Calculations on Co2NiAl2 (space group R3m) with EAM (force field) yield a shear modulus (Hill average) of 40.41 GPa, a Young's modulus (Hill average) of 110.4 GPa, an elastic constant C11 of 223.1 GPa, an elastic constant C12 of 107.9 GPa, an elastic constant C13 of 82.46 GPa and an elastic constant C33 of 238.9 GPa.
With rigid-ion Morse (force field), we obtain for inverse spinel magnesium ferrite (space group Imma) a shear modulus (Hill average) of 63.18 GPa, a Young's modulus (Hill average) of 170.9 GPa, a Poisson's ratio (Hill average) of 0.352, a longitudinal speed of sound in a polycrystal of 7.661 km/s, a transverse speed of sound in a polycrystal of 3.657 km/s and an elastic Debye temperature of 567.6 K. As measured, MgFe2O4 (alloy, Fd-3m) has a shear modulus of 80.1 GPa (ultrasonics at 300 MPa).
With EAM (force field), we obtain for Ta5W2 (space group C2/m) a shear modulus (Hill average) of 86.57 GPa, a Young's modulus (Hill average) of 229.4 GPa, a Poisson's ratio (Hill average) of 0.325, a longitudinal speed of sound in a polycrystal of 4.374 km/s, a transverse speed of sound in a polycrystal of 2.228 km/s and an elastic Debye temperature of 287.4 K.
With SevenNet-l3i5 (machine-learned potential), we obtain for La4RuAg3 (space group Pmm2) a shear modulus (Hill average) of 10.68 GPa, a Young's modulus (Hill average) of 30.03 GPa, a Poisson's ratio (Hill average) of 0.406, a longitudinal speed of sound in a polycrystal of 3.042 km/s, a transverse speed of sound in a polycrystal of 1.209 km/s and an elastic Debye temperature of 134.5 K.
Calculations on CdMg3S3Te (space group R3m) with DFT (PBEsol) yield a shear modulus (Hill average) of 15.81 GPa, a Young's modulus (Hill average) of 43.06 GPa, an elastic constant C11 of 77.84 GPa, an elastic constant C12 of 41.46 GPa and an elastic constant C13 of 36.76 GPa.
Calculations on La2PbSnO6 (space group R3) with SevenNet-0 (machine-learned potential) yield a shear modulus (Hill average) of 30.75 GPa, a Young's modulus (Hill average) of 82.24 GPa, an elastic constant C11 of 165.2 GPa, an elastic constant C12 of 100.3 GPa, an elastic constant C13 of 60.75 GPa and an elastic constant C33 of 76.67 GPa.
With MACE-MPA-0 (machine-learned potential), we obtain for Sc4Pt3Zn (space group P4/mmm) a shear modulus (Hill average) of 43.14 GPa, a Young's modulus (Hill average) of 114.7 GPa, an elastic constant C11 of 147.9 GPa, an elastic constant C12 of 97.14 GPa, an elastic constant C13 of 90.30 GPa and an elastic constant C33 of 154.6 GPa.
With SevenNet-l3i5+D3(BJ) (machine-learned potential), we obtain for LiO2I (space group P42/ncm) a shear modulus (Hill average) of 20.57 GPa, a Young's modulus (Hill average) of 54.77 GPa, an elastic constant C11 of 83.72 GPa, an elastic constant C12 of 66.47 GPa, an elastic constant C13 of 34.02 GPa and an elastic constant C33 of 66.46 GPa.
With PET-OMat-S (machine-learned potential), we obtain for TiMnIrCu (space group P42/mmc) a shear modulus (Hill average) of 76.84 GPa, a Young's modulus (Hill average) of 198.9 GPa, an elastic constant C11 of 213.6 GPa, an elastic constant C12 of 118.1 GPa, an elastic constant C13 of 131.3 GPa and an elastic constant C33 of 274.8 GPa.
Calculations on NaZnGa2 (space group Cmcm) with MACE-MPA-0 (machine-learned potential) yield a shear modulus (Hill average) of 19.77 GPa, a Young's modulus (Hill average) of 50.33 GPa, a Poisson's ratio (Hill average) of 0.273, a longitudinal speed of sound in a polycrystal of 3.612 km/s, a transverse speed of sound in a polycrystal of 2.018 km/s and an elastic Debye temperature of 248.6 K.
Calculations on RbKSc2As2O (space group I4mm) with SevenNet-l3i5 (machine-learned potential) yield a shear modulus (Hill average) of 21.49 GPa, a Young's modulus (Hill average) of 53.44 GPa, an elastic constant C11 of 101.2 GPa, an elastic constant C12 of 35.53 GPa, an elastic constant C13 of 14.26 GPa and an elastic constant C33 of 34.37 GPa.
With DFT (PBEsol), we obtain for NaGaTe2 (space group I4/mcm) (on the lattice of InGaTe2) a shear modulus (Hill average) of 7.39 GPa, a Young's modulus (Hill average) of 19.92 GPa, an elastic constant C11 of 24.96 GPa, an elastic constant C12 of 23.43 GPa, an elastic constant C13 of 9.00 GPa and an elastic constant C33 of 68.77 GPa.
Calculations on HfZr3Mo2Si4 (space group Immm) with PET-OMat-S (machine-learned potential) yield a shear modulus (Hill average) of 108.5 GPa, a Young's modulus (Hill average) of 265.2 GPa, a highest zone-centre vibration of the computed cell of 441.9 cm⁻¹, an energy relative to the Amm2 order of -0.001 meV/atom, a Poisson's ratio (Hill average) of 0.222 and a longitudinal speed of sound in a polycrystal of 6.423 km/s.
Calculations on Au4SrAs2 (space group R-3m) with PET-MAD-S 1.6 (machine-learned potential) yield a shear modulus (Hill average) of 10.61 GPa, a Young's modulus (Hill average) of 30.32 GPa, an elastic constant C11 of 118.9 GPa, an elastic constant C12 of 85.82 GPa, an elastic constant C13 of 41.77 GPa and an elastic constant C33 of 89.07 GPa.
With PET-OMat-S (machine-learned potential), we obtain for PdCu4Ni2 (space group P-1) a shear modulus (Hill average) of 59.82 GPa, a Young's modulus (Hill average) of 160.1 GPa, a Poisson's ratio (Hill average) of 0.338, a longitudinal speed of sound in a polycrystal of 5.087 km/s, a transverse speed of sound in a polycrystal of 2.517 km/s and an elastic Debye temperature of 367.3 K.
Calculations on Ca2Rh (space group I4/mmm) with PET-OMat-S (machine-learned potential) yield a shear modulus (Hill average) of 14.50 GPa, a Young's modulus (Hill average) of 36.72 GPa, an energy relative to the Fm-3m structure of -57.04 meV/atom, a Poisson's ratio (Hill average) of 0.267, a longitudinal speed of sound in a polycrystal of 3.509 km/s and a transverse speed of sound in a polycrystal of 1.980 km/s.